Calculated properties

At the GGA-PBE level, CePt$_3$B (space group P4mm, No. 99) shows a B$_0$ of 174 GPa. Measurements on it find a bulk modulus of 155 GPa (synchrotron powder XRD in a diamond anvil cell with He).
At the r2SCAN+rVV10 level, cesium europium tribromide (CsEuBr$_3$) (space group Pnma, No. 62) shows a B$_0$ of 20 GPa.